Calculated properties

Within DFT (r2SCAN), Ta₅CrRu₄ [#123] is found to have an asymptotic Curie temperature of 64 K. Within DFT (r2SCAN), Ca₅Cu₂Rh₂O₁₂ [#1] is found to have an asymptotic Curie temperature of -89 K. Within DFT (r2SCAN), AgPb₃Br₆Cl₂ [#12] is found to have an asymptotic Curie temperature of 15 K. Ca₂MnInO₅ [#4] was studied in DFT (r2SCAN), where its asymptotic Curie temperature equals -136 K. Y₂CoC₄ [#72] was studied in DFT (r2SCAN), where its asymptotic Curie temperature equals 180 K. Within DFT (r2SCAN), Sc₃PdGa [#63] is found to have an asymptotic Curie temperature of 458 K and a slowest spin-wave velocity vsw of 19 km s⁻¹. Within DFT (r2SCAN), Rb₄PdSbCl₁₂ [#123] is found to have an asymptotic Curie temperature of 16 K. Within DFT (r2SCAN), Co₄Ga₃Al [#123] is found to have an asymptotic Curie temperature of -138 K. Within DFT (r2SCAN), Rb₂CuBr₃Cl [#71] is found to have an asymptotic Curie temperature of 207 K. Within DFT (r2SCAN), ScFe2Ge2 [Pbcm] is found to have an asymptotic Curie temperature of -78 K. Within DFT (r2SCAN), ZrCoRhZn [#216] is found to have an asymptotic Curie temperature of -266 K. Within DFT (r2SCAN), CuNiSbS₄ [#74] is found to have an asymptotic Curie temperature of -116 K. Ca4Ru6O19 [I23] was studied in DFT (r2SCAN), where its asymptotic Curie temperature equals -788 K. Within DFT (r2SCAN), NiSbO2 [R-3m] is found to have an asymptotic Curie temperature of 14 K. Na3Ca2EuBiSb2 [Amm2] was studied in r²SCAN+U, where its asymptotic Curie temperature equals -3.5 K. MgPtIrO₆ [#163] was studied in DFT (r2SCAN), where its asymptotic Curie temperature equals -104 K. V₄ZnC₂Sb [#187] was studied in DFT (r2SCAN), where its asymptotic Curie temperature equals 7.7 K. Within DFT (r2SCAN), Ba₂NiRuO₆ [#225] is found to have an asymptotic Curie temperature of 181 K. Within DFT (r2SCAN), Sc₈GaSn₂ [#12] is found to have an asymptotic Curie temperature of 43 K. Within DFT (r2SCAN), Sc₂HfFe [#63] is found to have an asymptotic Curie temperature of 2.1 K and a maximum magnon velocity of 80 km s⁻¹. Within r²SCAN+U, EuPd₂As₂ [#139] is found to have an asymptotic Curie temperature of -32 K. As measured, EuPd2As2 (I4/mmm) has a Curie-Weiss temperature of -28.1 K (in the basal plane, from the magnetic susceptibility, on a single crystal). NiIr2Pt [I-4m2] was studied in DFT (r2SCAN), where its asymptotic Curie temperature equals 147 K. Within DFT (r2SCAN), Zr2Ta3Fe [R-3m] is found to have an asymptotic Curie temperature of -136 K and a maximum magnon velocity of 72 km s⁻¹. Within DFT (r2SCAN), Hf3MnFe2 [P4/mmm] is found to have an asymptotic Curie temperature of 869 K, an energy width of the spin-wave spectrum of 608 meV and a maximum magnon velocity of 33 km s⁻¹.